First-principles data

Pb3CdSe4 (R-3m), In substituting for Pb (site 1 of 2), 1 in 12; GGA-PBEsol (remark: doubtful); substitution energy 0.46 eV
Hf<sub>4</sub>CN<sub>3</sub> (C2/m), (010) surface plane, d<sub>slab</sub> = 8.1 Å; r²SCAN (remark: doubtful: it includes the strain energy of another functional's geometry); specific surface energy 3.20 J m-2
CrTiSi<sub>2</sub> (Imm2), (100) surface plane, d<sub>slab</sub> = 4.4 Å; GGA-PBEsol (remark: doubtful); specific surface energy 2.15 J m-2
ordered In<sub>0.2</sub>Al<sub>0.8</sub>P<sub>0.6</sub>As<sub>0.4</sub> (R3m), (11-20) surface plane, d<sub>slab</sub> = 6.0 Å; PET-OMat-S (machine-learned potential); specific surface energy 0.75 J m-2
ordered Cs<sub>0.5</sub>K<sub>0.5</sub>HF<sub>2</sub> (I422); SevenNet-0 (machine-learned potential) (remark: doubtful: the cell and its end members may not have kept one structure); CsHF<sub>2</sub>–KHF<sub>2</sub> mixing energy (I4/mcm endmembers as reference) 23.01 meV atom⁻¹
Pt2GeSi (P21/m); r2SCAN+rVV10; calculated bandgap energy 0.00 eV
CoSi, (110) thin film, approximately 10 Å thick, with Ni on the outermost Co sites; DFT-LDA (remark: doubtful); WF 5.04 eV
Sb<sub>2</sub>SeSI<sub>2</sub> (Pmc2<sub>1</sub>); PBE+D3(BJ); formation energy from the elements -0.51 eV per atom
Cu<sub>3</sub>CdS<sub>4</sub> (P3m1), neutral S vacancy defect (site 4 of 4), 32-atom cell, μ<sub>i</sub> = μ<sub>i</sub>(pure element); PET-OMAD-S (machine-learned potential); energy of formation 0.93 eV
rock-salt SnSe (Fm-3m), (001) surface, 14.9 Å film; HSE; CBM depth below vacuum 3.73 eV [measured: SnSe (orthorhombic (GeS-type, Pnma)): electron affinity = 4.03 eV ((100) face, photoemission plus optical absorption)]
2H-PbI2 (P-3m1), sheet, 4 layers; HSE06@PBE; calculated bandgap energy 2.89 eV [measured: bulk PbI2 (P-3m1): band gap = 2.3 eV]
ordered In<sub>1.5</sub>Al<sub>0.5</sub>O<sub>3</sub> (R3), neutral Al vacancy defect, 40-atom cell, μ<sub>i</sub> = μ<sub>i</sub>(pure element); GGA-PBE; energy of formation 12.08 eV
ZrHf<sub>2</sub>S<sub>6</sub> (C2/m); PBE+D3(BJ); direction-averaged hole mass m<sub>h</sub> (harmonic mean) 0.644 m₀
RbCuBr3 (Pbcn), (010) surface, 6.1 Å film; DFT-LDA (remark: not the ground state; doubtful); WF 5.06 eV
Sn<sub>2</sub>GeSeTe<sub>2</sub> (P3m1); DFT-LDA (remark: doubtful: the gap is so narrow that the bands may be inverted); direction-averaged hole mass m<sub>h</sub> (harmonic mean) 0.136 m₀
KLaHf2O6 (I-42m); HSE; calculated largest gap near E<sub>F</sub> 5.614 eV; calculated E<sub>LUMO</sub> − E<sub>HOMO</sub> 5.614 eV
Mo<sub>3</sub>TaS<sub>6</sub>Se<sub>2</sub> (Pm), substitutional Cl impurity at the S site (site 2 of 6), 1/12 substitution; PET-OMat-S (machine-learned potential) (remark: doubtful: it includes the strain energy of another functional's geometry); substitution energy -0.46 eV
ordered Sn<sub>0.375</sub>Si<sub>0.625</sub> (R3m), neutral Si vacancy defect (site 5 of 5), 32-atom supercell; optB88-vdW; N(E) within ~0.4 eV of E<sub>F</sub> 0.165 states/eV per atom
Hf3Se5S (P31m); HSE (remark: doubtful: it includes the strain energy of another functional's geometry); HfSe<sub>2</sub>–HfS<sub>2</sub> mixing energy (P-3m1 endmembers as reference) 0.412 meV atom⁻¹
HfGeTe<sub>4</sub> (Cmc2<sub>1</sub>), (110) surface plane, d<sub>slab</sub> = 3.8 Å; GGA-PBE (remark: doubtful: it includes the strain energy of another functional's geometry); specific surface energy 0.31 J m-2
IrRhNiAl3 (P4mm); GGA-PBE; cell parameter a 2.979 Å; unit cell dimension c 8.890 Å; D<sub>calc</sub> 9.152 g/cc; average nearest-neighbor distance 2.561 Å; closest atom–atom distance 2.521 Å
InSbTe<sub>3</sub> (R3m), substitutional Br impurity at the Te site (next to 3 Sb), x_Br = 4.76%; PBE+D3(BJ); cell parameter a 4.284 Å; unit cell dimension c 29.23 Å; mean dopant-site bond length (CN = 3) 3.062 Å; relative change in volume per atom 0.657 %
ordered Hf<sub>0.5</sub>Zr<sub>3.5</sub>CN<sub>3</sub> (Pm); DFT-LDA (remark: doubtful: it includes the strain energy of another functional's geometry); formation energy from the elements -2.07 eV per atom
α-PbF<sub>2</sub>, (001) surface plane, d<sub>slab</sub> = 11.7 Å; GGA-PBE; specific surface energy 0.16 J m-2